* tetragonal InBN2 (P-4m2), -1.5% uniaxial deformation along [001]: MS2 atomic volume 9.9 Å³/atom
* Cu2HgSnS4 (I-42m), -0.8% uniaxial strain along [100]: DFT-HSE06 atomic volume 21.6 Å³/atom
* tetragonal WAl3 (P4/mmm): DFT-PBEsol atomic volume 15.6 Å³/atom
* orthorhombic ZrZnAl2 (Cmmm): rev-vdW-DF2 atomic volume 16.8 Å³/atom
* orthorhombic Cd2AlNO2 (Cmc21): DFT (LDA) atomic volume 13.5 Å³/atom
* orthorhombic Ta3AsP2 (Fdd2): GAM atomic volume 15.4 Å³/atom
* orthorhombic yttrium sulfide fluoride (Pnma): DFT-r2SCAN atomic volume 19.3 Å³/atom [experiment: YSF (P63/mmc): volume = 19.75 Å³/atom (diffraction)]
* B11 TiCu, +2.4% equibiaxial strain in (100): DFT-r2SCAN atomic volume 14.4 Å³/atom [experiment: unstrained TiCu (P4/nmm): volume = 14.22 Å³/atom (diffraction)]
* Pb4S3Te (R3m): PET-OMAD-S (machine-learned potential) atomic volume 32.2 Å³/atom
* tetragonal RuNiCuAl3 (P4mm): optB88-vdW atomic volume 13.2 Å³/atom
* orthorhombic B3Sb2P (Cmc21): DFT-PBEsol atomic volume 15.4 Å³/atom
* monoclinic ordered MgBr0.5I1.5 (Pm): rVV10 atomic volume 32.9 Å³/atom
* tetragonal Lu2PdAg (P4/mmm): DFT-PBEsol atomic volume 20.5 Å³/atom
* HT-TiPtGe: DFT-r2SCAN atomic volume 15.6 Å³/atom
* monoclinic CuCd2InSe4 (Cm), +2% equibiaxial strain in (010): BEEF-vdW atomic volume 29.1 Å³/atom
* tetragonal NbVAl6 (P4/mmm): DFT-HSE06 atomic volume 15.1 Å³/atom
* cubic Zr3Zn (Pm-3m): DFT-r2SCAN atomic volume 20.5 Å³/atom
* PtNi (R-3m): MEAM (force field) atomic volume 13.2 Å³/atom
* orthorhombic Sc2MoN4 (Fddd): DFT-r2SCAN atomic volume 12.8 Å³/atom
* monoclinic ordered In0.25Ga0.75Sb (Cm): DFT-PBEsol atomic volume 30.0 Å³/atom
* cubic TaCu3 (Pm-3m): DFT-PBEsol atomic volume 13.3 Å³/atom
* tetragonal TaRu5Al4 (P4/mmm): MS0 atomic volume 13.8 Å³/atom
* ZrRuCu2 (P4/mmm): DFT-PBEsol atomic volume 14.1 Å³/atom
* monoclinic Rb2TlInO4 (P2/m), -2% equibiaxial strain in (010): DFT-PBEsol atomic volume 15.6 Å³/atom
* α-wolfram, +2.25% uniaxial deformation along [110]: DFT-r2SCAN atomic volume 16.1 Å³/atom [experiment: unstrained W (Im-3m): volume = 15.85 Å³/atom (298 K, diffraction)]
* orthorhombic sodium hydroselenide (Ama2): DFT-r2SCAN atomic volume 25.0 Å³/atom
* L10 NiFe (P4/mmm): DFT-PBEsol atomic volume 10.8 Å³/atom [experiment: volume = 11.49 Å³/atom (diffraction)]
* orthorhombic ordered Sn0.5Ge0.25Si0.25 (Pmm2), +0.75% equibiaxial strain in (001): GFN1-xTB (tight binding) atomic volume 27.8 Å³/atom
* thortveitite-type indium pyrosilicate, -1% uniaxial deformation along [001]: DFT-PBEsol atomic volume 12.0 Å³/atom [experiment: unstrained In2Si2O7 (C2/m): volume = 11.89 Å³/atom (300 K, diffraction)]
* trigonal ordered Ge0.125Si0.875 (P3m1), -0.5% equibiaxial strain in (10-10): DFT (LDA) atomic volume 19.9 Å³/atom
* tetragonal ordered Ba0.25Ca0.75Se (P4/mmm), at 4 GPa: PET-MAD-S 1.6 (machine-learned potential) atomic volume 27.1 Å³/atom
* monoclinic V2Ru (C2/m): DFT-HSE06 atomic volume 13.0 Å³/atom